When CrNi$_{3}$Se$_{2}$S$_{2}$ [Cmm2] is calculated with SevenNet-l3i5 (machine-learned potential), the V/N is 17.8 Å3/atom.
We ran DFT (PBEsol) on SrCa$_{2}$CuSi$_{2}$O$_{8}$ [P$\bar{3}$m1] and found that its reflectivity at 589 nm is 10.70 %, its refractive index at 589 nm is 1.916, its k at 589 nm is 0.281, its refractive index at 193 nm is 2.437 and its k at 193 nm is 0.579.
When NaTaO2 [P63/mmc] is calculated with mTASK, the hole effective mass (harmonic mean over directions) is 0.687 m_e.
We ran r2SCAN meta-GGA on SrLa$_{3}$Mg$_{4}$ [P4/mmm] and found that its E$_{f}$ is -0.09 eV per atom.
We ran r2SCAN meta-GGA on MgInAlTe4 [I-4] and found that its elastic stiffness c13 is 21.16 GPa, its elastic stiffness c33 is 41.27 GPa, its elastic stiffness c44 is 21.45 GPa, its VRH Poisson's ratio is 0.261, its longitudinal acoustic velocity (polycrystalline average) is 3.209 km/s and its transverse wave speed c$_{T}$ in a polycrystalline solid is 1.825 km/s.
When MgPb$_{3}$Sn$_{2}$S$_{6}$ [P3m1] ((0001)-plane biaxial strain: -1.5%, cell clamped out of plane) is calculated with HSE06 hybrid DFT (remark: doubtful: the gap is so narrow that the bands may be crossed or inverted), the theoretical lowest direct band-gap energy E$_{dir}$ is 0.421 eV.
When cubic ZrO$_{2}$ is calculated with HSE06 hybrid DFT, the theoretical lowest direct band-gap energy E$_{dir}$ is 5.423 eV. In experiments on ZrO2 (monoclinic, P21/c), the smallest direct gap is 5.3 eV (electron energy loss spectroscopy).
We ran DFT (PBEsol) on MgMn$_{5}$Te$_{6}$ [P3m1] and found that its total magnetic moment per atom is 2.07 Bohr magnetons per atom.